Computed values

According to PBEsol, ordered Zr0.5Ti0.5O2 in P21 (+3.38% shear, axes [010] and [001]) has a theoretical smallest direct gap of 2.730 eV. Measurements on unstrained Zr0.5Ti0.5O2 (alloy, Pbcn) find a band gap of 3.65 eV (diffuse reflectance at room temperature).